Computed values

We ran r²SCAN+U on O12P3TiW [R3c, rhombohedral] and found that its largest spin moment within a sphere is 0.46 μB, its mean spin splitting in the top 1 eV of filled states is 0.000 eV, its mean spin splitting in the bottom 1 eV of empty states is 0.007 eV and its best other order less best altermagnet is 0.2 meV per magnetic atom.
We ran r2SCAN on AgCaO8W2 [P-1, triclinic] and found that its largest spin moment within a sphere is 0.39 μB.
When RaNp(PO4)2 [C2/c] is calculated with r²SCAN+U, the largest spin moment within a sphere is 2.68 μB.
When Rb2S3U [C2/m, monoclinic] is calculated with r²SCAN+rVV10, the largest spin moment within a sphere is 1.97 μB.
When Ti2NiCu [P4/mmm] is calculated with r2SCAN, the largest spin moment within a sphere is 0.50 μB.
When Cl6CrCuK [C2, monoclinic] is calculated with r²SCAN+U+rVV10, the largest spin moment within a sphere is 2.70 μB.
We ran r²SCAN+U+rVV10 on AgCl6Tl2V [C2/m, monoclinic] and found that its largest spin moment within a sphere is 1.76 μB.
We ran r²SCAN+U on Sr2YAgCu2O7 [Ima2] and found that its largest spin moment within a sphere is 0.56 μB, its mean spin splitting in the top 1 eV of filled states is 0.007 eV, its mean spin splitting in the bottom 1 eV of empty states is 0.002 eV and its best other order less best altermagnet is -1.1 meV per magnetic atom.
We ran r²SCAN+U on Ba2Fe3O8Y [P4/mmm, tetragonal] and found that its largest spin moment within a sphere is 3.85 μB. When it is measured, the ordered moment is 3.49 μB (for Fe, 295 K, neutron powder diffraction).
When (NH4)2Fe(C2O4)Cl3·2H2O [P2_1/m, monoclinic] is calculated with r²SCAN+U+rVV10, the largest spin moment within a sphere is 3.99 μB.
When Co3O12Pd4Sr [Im-3, cubic] is calculated with r²SCAN+U, the largest spin moment within a sphere is 2.11 μB.
When CeZn [Pm-3m, cubic] is calculated with r2SCAN, the largest spin moment within a sphere is 1.08 μB. Measurements on it find an ordered moment of 1.91 μB (single crystal, for Ce, 8 K, single-crystal neutron diffraction).
When AlCu6Mn [P-6m2, hexagonal] is calculated with r2SCAN, the largest spin moment within a sphere is 3.94 μB.
We ran r2SCAN on HfCrSi [Pnma] and found that its largest spin moment within a sphere is 2.52 μB and its best other order less best altermagnet is -322 meV per magnetic atom.
When AgCl8NpTl2 [P2/m, monoclinic] is calculated with r²SCAN+U, the largest spin moment within a sphere is 2.87 μB.
We ran r2SCAN on GeNi9V2 [P4/mmm, tetragonal] and found that its largest spin moment within a sphere is 0.72 μB.
When GdMoO4 [I4_1/amd, tetragonal] is calculated with r²SCAN+U, the largest spin moment within a sphere is 6.87 μB.
We ran r²SCAN+U on NaMnO2 [Pmmn] and found that its largest spin moment within a sphere is 3.31 μB. In the lab, NaMnO2 (C2/m) shows an ordered moment of 2.92 μB (for Mn).
When Mn4O8Sn [C2/m, monoclinic] is calculated with r²SCAN+U, the largest spin moment within a sphere is 3.37 μB.
We ran r²SCAN+U on B5CoO10Yb [P2_1/c, monoclinic] and found that its largest spin moment within a sphere is 2.61 μB, its mean spin splitting in the top 1 eV of filled states is 0.010 eV, its mean spin splitting in the bottom 1 eV of empty states is 0.004 eV and its best other order less best altermagnet is 0.2 meV per magnetic atom.
We ran r²SCAN+U on LaNiO2 [P4/mmm] and found that its largest spin moment within a sphere is 1.07 μB.
When Al2Ga3V4 [C2/m, monoclinic] is calculated with r2SCAN, the largest spin moment within a sphere is 1.54 μB.
We ran r2SCAN on Mn(BH4)2 [I41/acd] and found that its largest spin moment within a sphere is 4.00 μB and its best other order less best altermagnet is -1.4 meV per magnetic atom.
We ran r²SCAN+U on MnO5Zn4 [Cm, monoclinic] and found that its largest spin moment within a sphere is 4.00 μB.
We ran r2SCAN on CrCuNi2 [P4/mmm, tetragonal] and found that its largest spin moment within a sphere is 2.46 μB.
When AlCoFeGa [I-4m2, tetragonal] is calculated with r2SCAN, the largest spin moment within a sphere is 2.10 μB.
When CoNiTi2 [Amm2, orthorhombic] is calculated with r2SCAN, the largest spin moment within a sphere is 0.54 μB.
When Ga3V4 [I4/mmm, tetragonal] is calculated with r2SCAN, the largest spin moment within a sphere is 1.64 μB.
When Ti2Fe2RhPtGa2 [P-4m2] is calculated with r2SCAN, the largest spin moment within a sphere is 2.10 μB.
We ran r²SCAN+U on Cs2CoSiO4 [Cmc21] and found that its largest spin moment within a sphere is 2.47 μB and its best other order less best altermagnet is -0.8 meV per magnetic atom.
We ran r²SCAN+rVV10 on Hf2K2MnTe6 [C2/m, monoclinic] and found that its largest spin moment within a sphere is 4.45 μB.
We ran r2SCAN on ZrFeCoGe2 [I-4m2] and found that its largest spin moment within a sphere is 2.75 μB.